TiRuNiAl in P4mm, no. 99 was studied in PET-OMat-S (machine-learned potential), where its bulk modulus equals 177 GPa. Cs$_{4}$MgAs$_{2}$Cl$_{12}$ in R-3m, no. 166 ((10-10) plane strained biaxially by +0.5%) was studied in HSE06@PBE, where its calculated band gap equals 4.15 eV. Within PET-MAD-S 1.6+D3(BJ) (machine-learned potential), Bi$_{3}$SbSe$_{3}$Te$_{3}$ in R3m, no. 160 is found to have a Hill-averaged shear modulus G$_{H}$ of 17.88 GPa, a modulus of elasticity (Hill average) of 45.53 GPa, a c$_{11}$ of 67.96 GPa, a c$_{12}$ of 21.80 GPa, a c$_{13}$ of 22.70 GPa and a c$_{33}$ of 40.20 GPa. Within rev-vdW-DF2, RuAsP in Pmn2$_{1}$, no. 31 is found to have a V/N of 16.0 A^3/atom. Within DFT-PBE, BaSrTa2O6 in Amm2 (at 4 GPa) is found to have a V/N of 13.3 A^3/atom. SiO2 in P6422 (+4.5% biaxial strain in the (0001) plane) was studied in rigid-ion Morse (force field) (remark: without LO-TO splitting), where its ω$_{max}$(Γ) equals 1021 cm^-1. As measured, unstrained SiO2 (P42/mnm) has a highest zone-centre phonon of 966.2 cm⁻¹ (Raman). Fe in I4/mmm (-0.8% uniaxial strain along [100]) was studied in SevenNet-0 (machine-learned potential), where its V/N equals 10.6 A^3/atom. In experiments on unstrained Fe (Im-3m), the volume is 11.76 Å³/atom (298 K, diffraction). Within DFT-PBEsol, AlTaO$_{4}$ (aluminum orthotantalate) in Cmc2$_{1}$, no. 36 ((001) biaxial strain, ε$_{∥}$ = +2.25%, ε$_{⊥}$ = 0) is found to have a mean NN distance of 1.856 Å, a min. Al–1NN distance of 1.811 Å and a largest Al–ligand distance in the first coordination shell of 1.953 Å. Within rVV10, SnO (tin(II) oxide) in Pmn2$_{1}$, no. 31 ((010) plane strained biaxially by +1.2%) (remark: without LO-TO splitting) is found to have an ω$_{max}$(Γ) of 466 cm^-1. Fe2CuPt3Ni2 in Pmmm was studied in EAM (force field) (remark: not the ground state), where its V/N equals 12.2 A^3/atom. CaLa$_{2}$TiO$_{6}$ in R-3, no. 148 was studied in DFT-PBE, where its lowest zone-center optical phonon frequency (negative if imaginary) equals 47.38 cm^-1, its average ε$_{∞}$ equals 5.090, its directionally averaged long-wavelength refractive index equals 2.256 and its optical anisotropy Δn (n$_{e}$ − n$_{o}$) equals -0.039. Ta7Nb in Im-3m was studied in DFT-r2SCAN, where its V/N equals 18.2 A^3/atom.